Task: estimate the GGA-PBEsol result for C15 LaPt2.
Answer: maximum-to-minimum directional resistivity ratio 1.00, minimum eigenvalue of the electron-phonon resistivity tensor ρ_e-ph at 300 K 29.18 μΩ-cm and resistivity of a square wire of width 8 nm at 300 K 52.5 μΩ-cm

Q: What does r²SCAN give for LiCo2Ge (Fm-3m)?
A: The ΔE_f is -0.07 eV per atom.

Task: estimate the r²SCAN result for orthorhombic Ir1 Se3 Y1 (#63).
Answer: ρ 8.35 g cm⁻³, decomposition energy (negative if stable) 79 meV/atom and cohesive energy per atom 4.97 eV per atom

Task: estimate the GGA-PBEsol result for trigonal Ba3 Pd2 Sr1 (#164).
Answer: ΔE_f -0.39 eV per atom

Task: estimate the harmonic phonons (r²SCAN+U, with PBEsol+U's Born charges) result for K2NiF5 (P4/mmm).
Answer: lowest ω_opt(Γ) (r2SCAN+U, < 0 if imaginary) 95 cm^-1, ω_max(Γ) (r2SCAN+U, no LO-TO splitting) 596 cm^-1, min ω_ph(q) over cell-doubling q (r2SCAN+U, < 0 if imaginary) 36 cm^-1, largest imaginary phonon frequency (r2SCAN+U, reported as negative, 0 if none) 0 cm^-1, maximum phonon frequency ω_max calculated with r²SCAN+U 634 cm^-1 and average vibrational frequency from r2SCAN with a Hubbard U correction 250 cm^-1

Task: estimate the PBEsol, harmonic result for rhombohedral Ba2 I1 N1 (#166) (element: Ba).
Answer: PBEsol frequency of the lowest zone-center optical mode (imaginary shown as negative) 48 cm^-1, highest zone-centre vibrational frequency in PBEsol neglecting LO–TO splitting 332 cm^-1, PBEsol frequency of the softest cell-doubling mode (negative values denote imaginary modes) 27 cm^-1, PBEsol minimum phonon frequency ω_min (negative if imaginary, otherwise set to 0) 0 cm^-1, PBEsol highest phonon frequency ω_max 385 cm^-1 and average phonon frequency (PBEsol) 111 cm^-1

Q: What does r²SCAN give for Ca2IrH6 (P-3m1)?
A: The ΔE_f is -0.58 eV per atom.

Q: What does HSE give for monoclinic As1 Na1 S2 (#14)?
A: The calculated bandgap is 2.17 eV.
As measured, it has a band gap of 2.23 eV.

Task: estimate the GGA-PBE result for cubic Hf1 Os2 Sn1 (#225).
Answer: ΔE_f -0.22 eV per atom

Q: What does r²SCAN give for orthorhombic Cu1 Hf1 Na1 S2 Se1 (#63)?
A: The calculated bandgap is 0.70 eV.

Task: estimate the a learned potential, which relaxed it where DFT didn't result for LaMgOsH6 (F-43m).
Answer: volume after relaxation with a machine-learning potential only 11.26 Å^3/atom, formation energy E_f from a purely MLIP-based relaxation -0.206 eV per atom and MLIP hull distance at the MLIP-optimized geometry 256 meV/atom

Q: What does r²SCAN give for orthorhombic Mg2 N4 Na1 Tc1 (#31)?
A: The calculated Kane energy E_P of the lowest direct interband transition is 0.48 eV.

Q: What does r²SCAN+rVV10 give for orthorhombic Li5 Sb4 (#71)?
A: The energy width of the hyperbolic regime is 1.93 eV, the C*_ab is 2, the L* value is 81, the CIELAB red–green component is -1, the CIE b* is -2 and the smallest principal plasma frequency ħω_p is 3.54 eV.

Task: estimate the r²SCAN result for hexagonal C1 Zr3 (#194).
Answer: mean atomic volume 18.8 Å^3/atom

Q: What does r²SCAN with independent particles and r²SCAN's gap give for anti-Ruddlesden–Popper Ba4As2O (#139)?
A: The ε_∞ (IPA) is 7.95 and the variation of the optical absorption onset with polarisation is 0.55 eV.

Q: What does r²SCAN give for trigonal La1 O6 Te1 Tl1 (#149)?
A: The magnetization M is 0.00 Bohr magnetons per atom.